{"formula": "Ga3Pd (100) surface", "sg": "Cmcm, orthorhombic", "case": "6.8 Å thick layer", "xc": "optB88-vdW", "vacuum work function [eV]": 4.2}
{"formula": "In4Ga4Se7Te", "sg": "Pm", "case": "Zn substituting for In (site 1 of 4), 1 in 8", "xc": "HSE06+D3(BJ)", "calculated widest DOS gap near the Fermi level EF [eV]": 0.966, "calculated HOMO-LUMO gap [eV]": 0.000}
{"formula": "Au2LaMgZn2", "sg": "P-3m1, trigonal", "xc": "MACE-MPA-0 (machine-learned potential)", "compression modulus [GPa]": 68}
{"formula": "Pt4Cu3", "sg": "I4/mmm", "xc": "LDA", "near-Fermi-level density of states (DOS, window half-width ≈ 0.4 eV) [states/eV per atom]": 0.952}
{"formula": "spinel MnO2 (001) surface", "case": "4.0 Å thick layer", "xc": "vdW-DF2", "remark": "not the ground state", "conduction band minimum below the vacuum level [eV]": 5.9, "observed": "MnO2 (β, P42/mnm): electron affinity = 5.29 eV (pyrolytic, n-type, high vacuum after heat treatment)"}
{"formula": "CrGaSe3", "sg": "Cc, monoclinic", "case": "substitutional nickel impurity at the chromium site (NiCr), 1-in-6 replacement", "xc": "rVV10", "substitutional energy [eV]": 1.2}
{"formula": "MgTe", "sg": "R-3m, rhombohedral", "case": "substitutional arsenic impurity at the tellurium site (AsTe), 1-in-14 replacement", "xc": "DSH", "calculated widest DOS gap near the Fermi level EF [eV]": 1.902, "calculated HOMO-LUMO gap [eV]": 1.354, "total spin magnetic moment of the cell [μB]": 1, "largest on-site spin moment [μB]": 0.413, "observed": "undoped MgTe (phase not stated): band gap = 3.6 eV"}
{"formula": "NbNi2Si4Ti", "sg": "P4mm, tetragonal", "case": "neutral vacancy on the niobium sublattice (VNb), periodic cell with 32 atoms", "xc": "r2SCAN", "near-Fermi-level density of states (DOS, window half-width ≈ 0.4 eV) [states/eV per atom]": 0.591}
{"formula": "MgMoO4", "sg": "C2/c, monoclinic", "xc": "rVV10", "compression modulus [GPa]": 59}
{"formula": "PdPt2Sr4", "sg": "R-3m, rhombohedral", "xc": "LDA", "near-Fermi-level density of states (DOS, window half-width ≈ 0.4 eV) [states/eV per atom]": 0.328}
{"formula": "Mo3Zn", "sg": "Pm-3n", "xc": "r2SCAN", "near-Fermi-level density of states (DOS, window half-width ≈ 0.4 eV) [states/eV per atom]": 0.668}
{"formula": "Al3Co", "sg": "Cmcm, orthorhombic", "case": "neutral vacancy on the aluminum sublattice (VAl) (13-fold site), 24-atom supercell, Co-rich conditions", "xc": "r2SCAN", "remark": "doubtful: a missing or small moment may come from starting with too little spin, or none", "defect formation energy [eV]": 1.4}
{"formula": "Mg2MnO3", "sg": "C2/m, monoclinic", "case": "substitutional lithium impurity at the magnesium site (LiMg), 1-in-8 replacement", "xc": "r2SCAN+rVV10", "calculated widest DOS gap near the Fermi level EF [eV]": 0.723, "calculated HOMO-LUMO gap [eV]": 0.374}
{"formula": "Co5PdPt2", "sg": "Pmm2, orthorhombic", "case": "substitutional silver impurity at the platinum site (AgPt) (next to 6 Co, 4 Pd and 2 Pt), 1-in-8 replacement", "xc": "PBEsol", "near-Fermi-level density of states (DOS, window half-width ≈ 0.4 eV) [states/eV per atom]": 1.123, "spin polarization near EF [%]": -55.53, "total spin magnetic moment of the cell [μB]": 38.47, "largest on-site spin moment [μB]": 1.813}
{"formula": "scheelite-type LuVO4", "sg": "I41/a", "xc": "PBEsol", "average volume per atom [A^3/atom]": 11, "observed": "LuVO4 (I41/amd): volume = 12.80 Å³/atom (298 K, diffraction)"}
{"formula": "Zn3SSeTe", "sg": "Imm2", "xc": "OFR2", "CBM effective mass [m0]": 0.12}